We ran DFT (r2SCAN) on Ca2AgBiS4 (P2/m) and found that its density is 4.750 g/cm³, its mean distance to the nearest neighbour is 2.823 Å, its lattice constant a is 6.907 Å, its lattice constant b is 4.043 Å, its lattice constant c is 6.975 Å and its β of the conventional cell is 109.5 °.
When TaHf2S2Se4 (P3m1) is calculated with r2SCAN+rVV10, the density is 7.300 g/cm³, the mean distance to the nearest neighbour is 2.586 Å, the lattice constant a is 3.625 Å, the lattice constant c is 18.34 Å and the mean distance from the Hf site to its 6 nearest neighbours is 2.614 Å.
We ran DFT (PBEsol) on SrCaFeGeO6 (P4/nmm) and found that its density is 5.435 g/cm³, its mean distance to the nearest neighbour is 2.036 Å, its lattice constant a is 5.350 Å and its lattice constant c is 7.520 Å.
When Cr3Si-type Mo<sub>3</sub>Pt (under biaxial strain of -2% in the (001) plane) is calculated with DFT (r2SCAN), the density is 13.25 g/cm³, the mean distance to the nearest neighbour is 2.529 Å, the shortest distance from Mo to its first shell of neighbours is 2.424 Å, the longest distance from Mo to its first shell of neighbours is 3.073 Å and the strain normal to the (001) plane is 1.406 %.
We ran DFT (r2SCAN) on Al3 C1 Ti5 (P6<sub>3</sub>/mcm) and found that its density is 4.019 g/cm³, its mean distance to the nearest neighbour is 2.446 Å, its lattice constant a is 7.747 Å, its lattice constant c is 5.284 Å and its mean distance from the Ti site to its first shell of neighbours is 2.541 Å.
When NiCu6 (Fmmm) is calculated with DFT (r2SCAN), the density is 9.230 g/cm³, the mean distance to the nearest neighbour is 2.438 Å, the lattice constant a is 2.706 Å, the lattice constant b is 4.087 Å, the lattice constant c is 28.62 Å and the mean distance from the Ni site to its 14 nearest neighbours is 2.597 Å.
When Heusler Ni<sub>2</sub>FeAl is calculated with DFT (PBEsol), the density is 7.262 g/cm³, the mean distance to the nearest neighbour is 2.459 Å, the lattice constant a is 5.679 Å and the mean distance from the Ni site to its 8 nearest neighbours is 2.459 Å.
We ran r2SCAN+rVV10 on Pt3S5Se (R3) and found that its density is 7.928 g/cm³, its mean distance to the nearest neighbour is 2.402 Å, its lattice constant a is 6.203 Å, its lattice constant c is 15.54 Å and its mean distance from the Pt site to its 6 nearest neighbours is 2.412 Å.
When YFe2 (Fd-3m) is calculated with DFT (PBEsol), the density is 7.386 g/cm³, the mean distance to the nearest neighbour is 2.662 Å, the lattice constant a is 7.119 Å and the mean distance from the Fe site to its 6 nearest neighbours is 2.517 Å. As measured, it has a = 7.363 Å.
When Al3 Ti2 W1 (Cmmm) is calculated with DFT (r2SCAN), the density is 6.387 g/cm³, the mean distance to the nearest neighbour is 2.710 Å, the lattice constant a is 4.046 Å, the lattice constant b is 11.08 Å, the lattice constant c is 4.180 Å and the mean distance from the W site to its 12 nearest neighbours is 2.793 Å.
When Ta5 W2 (I4/mmm) is calculated with DFT (r2SCAN), the density is 17.34 g/cm³, the mean distance to the nearest neighbour is 2.813 Å, the lattice constant a is 3.242 Å, the lattice constant c is 23.19 Å and the mean distance from the W site to its 8 nearest neighbours is 2.785 Å.
When Ca1 Ir3 Rh1 Sr1 (R-3m) (R-3m configuration, 75% heteroatomic pairs) is calculated with DFT (r2SCAN), the density is 12.11 g/cm³, the mean distance to the nearest neighbour is 2.833 Å, the lattice constant a is 5.343 Å and the lattice constant c is 26.87 Å.
We ran DFT (PBEsol) on Al2 Ni1 Pt4 Ru3 (Amm2) and found that its density is 14.47 g/cm³, its mean distance to the nearest neighbour is 2.610 Å, its lattice constant a is 3.882 Å, its lattice constant b is 3.810 Å, its lattice constant c is 18.56 Å and its mean distance from the Ru site to its 12 nearest neighbours is 2.691 Å.
When Ag1 Al1 Hf1 Ni1 (F-43m) is calculated with DFT (r2SCAN), the density is 9.928 g/cm³, the mean distance to the nearest neighbour is 2.724 Å, the lattice constant a is 6.290 Å and the mean distance from the Hf site to its 8 nearest neighbours is 2.724 Å.
We ran DFT (r2SCAN) on MgHg3Se4 (Pmm2) and found that its density is 6.801 g/cm³ and its mean distance to the nearest neighbour is 2.627 Å.
We ran DFT (r2SCAN) on Fe1 Mn6 Pt2 (C2/m) (remark: not the ground state) and found that its density is 9.591 g/cm³, its mean distance to the nearest neighbour is 2.678 Å, its lattice constant a is 8.827 Å, its lattice constant b is 3.913 Å, its lattice constant c is 8.198 Å and its β of the conventional cell is 108.5 °.
We ran DFT (r2SCAN) on Tl5CuO2Te (P4/mmm) and found that its density is 8.097 g/cm³, its mean distance to the nearest neighbour is 2.487 Å, its lattice constant a is 5.357 Å, its lattice constant c is 8.897 Å and its mean distance from the Tl site to its 2 nearest neighbours is 2.687 Å.
We ran DFT (PBEsol) on Pd6 Ta7 (R-3m) and found that its density is 15.03 g/cm³, its mean distance to the nearest neighbour is 2.651 Å, its lattice constant a is 5.142 Å, its lattice constant c is 27.58 Å and its mean distance from the Pd site to its 12 nearest neighbours is 2.787 Å.
When Cd1 Pb2 Te3 (I4/mmm) is calculated with DFT (r2SCAN), the density is 7.678 g/cm³, the mean distance to the nearest neighbour is 3.059 Å, the lattice constant a is 4.555 Å, the lattice constant c is 18.96 Å and the mean distance from the Pb site to its 6 nearest neighbours is 3.232 Å.
We ran DFT (r2SCAN) on Cu2 Ru1 Sc4 Zn1 (R-3m) and found that its density is 5.724 g/cm³, its mean distance to the nearest neighbour is 2.756 Å, its lattice constant a is 4.594 Å, its lattice constant c is 22.54 Å and its mean distance from the Cu site to its 14 nearest neighbours is 3.002 Å.
We ran rev-vdW-DF2 on S2 V1 (R-3m) and found that its density is 3.774 g/cm³, its mean distance to the nearest neighbour is 2.342 Å, its lattice constant a is 3.162 Å, its lattice constant c is 35.09 Å and its mean distance from the V site to its 6 nearest neighbours is 2.343 Å.
We ran rev-vdW-DF2 on I2 O1 Zr1 (R3m) and found that its density is 6.208 g/cm³, its mean distance to the nearest neighbour is 2.637 Å, its lattice constant a is 3.727 Å, its lattice constant c is 24.08 Å and its mean distance from the Zr site to its 3 nearest neighbours is 2.152 Å.
When C1 Ge3 Hf2 Si2 (Cmm2) is calculated with DFT (r2SCAN), the density is 7.249 g/cm³, the mean distance to the nearest neighbour is 2.204 Å, the lattice constant a is 5.468 Å, the lattice constant b is 8.369 Å, the lattice constant c is 6.438 Å and the mean distance from the Hf site to its 4 nearest neighbours is 2.625 Å.
We ran DFT (r2SCAN) on Au1 Ba4 Cu2 (P1) (P1-type ordering) and found that its density is 5.306 g/cm³, its mean distance to the nearest neighbour is 2.928 Å, its lattice constant a is 8.090 Å, its lattice constant b is 8.365 Å and its lattice constant c is 9.644 Å.